Formula	Space group	Case	Method	Remark	Result	experimental value
Bi1 Li2 O6 P1	#146	-	B3LYP	-	calculated band gap 3.27 eV	-
Al1 H6 La1	#166	-	GW (G₀W₀@PBE)	-	calculated band gap 3.78 eV	-
Hf1 Ni2	#227	same cell size and shape as HfW2	DFT-PBE	-	lowest optical-branch frequency at the BZ center (negative for an imaginary mode) -76.14 cm^-1	-
ordered MoS1.5Se0.5	#156	-	HSE06@PBE	-	calculated band gap 1.16 eV	MoS1.5Se0.5 (alloy, P63/mmc): optical gap 1.79 eV (1 layer, photoluminescence)
Ag1 Ga1 Re2	#123	external pressure of 2 GPa	DFT-PBEsol	-	electronic density of states near the Fermi level (within about 0.2 eV) 0.830 states/eV per atom; ⟨v_F⟩ 4.509 10⁵ m/s	-
beta-tin-type InSb	I-4m2	-	SCAN	doubtful: it includes the strain energy of another functional's geometry	total energy per atom referenced to the zinc-blende (B3) structure 131.0 meV/atom	-
Al1 Ga1 In1 P3	#156	ordering with P3m1 symmetry, 17% of pairs unlike	MACE-MPA-0 (machine-learned potential)	-	ΔH_f -0.40 eV per atom	-
Sc2GaN3	Immm	-	DFT-PBEsol	-	lowest optical-branch frequency at the BZ center (negative for an imaginary mode) 95.44 cm^-1	-